DFT results

DFT (PBEsol) predicts that SrBaRhO4 (No. 107) (+2.4% biaxial (001) strain at constant perpendicular cell length) (remark: doubtful) has a density of states within about 0.2 eV of the Fermi energy of 0.654 states/eV per atom, a spin polarization ratio near the Fermi energy of -36.26 % and a largest local magnetic moment (spin contribution) of 0.520 Bohr magnetons.
DFT (PBEsol) predicts that ordered Mg0.5Zn0.5Te (No. 115) has a formation enthalpy of -0.6 eV/atom.
DFT (PBEsol) predicts that Y2ScInN4 (R3m) has an a-axis length of 3.352 angstrom, a lattice constant c of 32.23 angstrom, a ρ of 6.252 g/cm^3, a mean nearest-neighbour (NN) spacing of 2.334 angstrom, a minimum distance from N to its nearest neighbors of 2.264 angstrom and a largest N–ligand distance in the first coordination shell of 2.413 angstrom.
DFT (PBEsol) gives In2GaAlS6 (P-6m2) (at 1 GPa) a calculated bandgap of 0.2 eV.
DFT (PBEsol) predicts that Cu6TaNbTe8 (No. 111) (+1.6% isotropic strain within the (110) plane) has an out-of-plane strain normal to (110) of -0.914 %.
DFT (PBEsol) predicts that IrNiSi (No. 216) has a ρ of 11.20 g/cm^3, a mean nearest-neighbour (NN) spacing of 2.377 angstrom, an a-axis length of 5.489 angstrom and an average nearest-neighbor distance at the 4-coordinate Ir site of 2.377 angstrom.
DFT (PBEsol) gives NbRh3 (Pm-3m) (at 7.5 GPa) an average volume per atom of 14 Å³ per atom. In the lab, NbRh3 (Pm-3m) at ambient pressure shows a volume of 14.34 Å³/atom (diffraction).
optB88-vdW gives Fe3Ni3Se8 (C2/m) (-3% biaxial strain in the (001) plane) a net magnetic moment μ of 0.1 Bohr magnetons per atom.